Calculated properties

Calculations on orthorhombic KNaHg2F6 (space group Pmc2_1, No. 26) with DFT (r2SCAN) yield a formation energy of -2.13 eV/atom.
Calculations on hexagonal Be3N2 (triberyllium dinitride) (space group P6_3/mmc, No. 194) with DFT (r2SCAN) yield a V/N of 6.8 Å³/atom. In experiments on Be3N2 (Ia-3), the volume is 6.75 Å³/atom (diffraction).
With hybrid DFT (HSE06), we obtain for La2ZrSe5 (space group Pnma) a calculated minimum direct band gap of 1.42 eV.
Calculations on Mg-MOF-74 with Zn substituted at 1 of the six metal sites and Cl on the linker rings with r2SCAN-D4 yield a −ΔE_ads(PH3) of 77.8 kJ/mol, a volumetric mass density of 1.23 g/cc, a maximum inscribed sphere diameter of 9.55 Å and a limiting pore diameter of 8.1 Å.
Calculations on NbReO6 (space group C2) with r2SCAN+rVV10 yield a V/N of 13.4 Å³/atom.
Calculations on the (20-23) surface of CaAlSi (space group P63/mmc) with DFT (r2SCAN) yield a surface energy σ of 0.89 J/m².
Calculations on cubic antiperovskite Ca3SbN with r2SCAN+rVV10 yield a mass per unit volume of 3.77 g/cc, an E_hull (compound itself excluded from the hull) of -136 meV per atom and an E_coh per atom of 4.18 eV/atom.
Calculations on 1.1 µm of InP, doped to 1e15 cm⁻³ with diode avalanche simulation with ionisation coefficients from HSE06-matched PBE bands and PBE phonons yield a VBD of 50.3 V.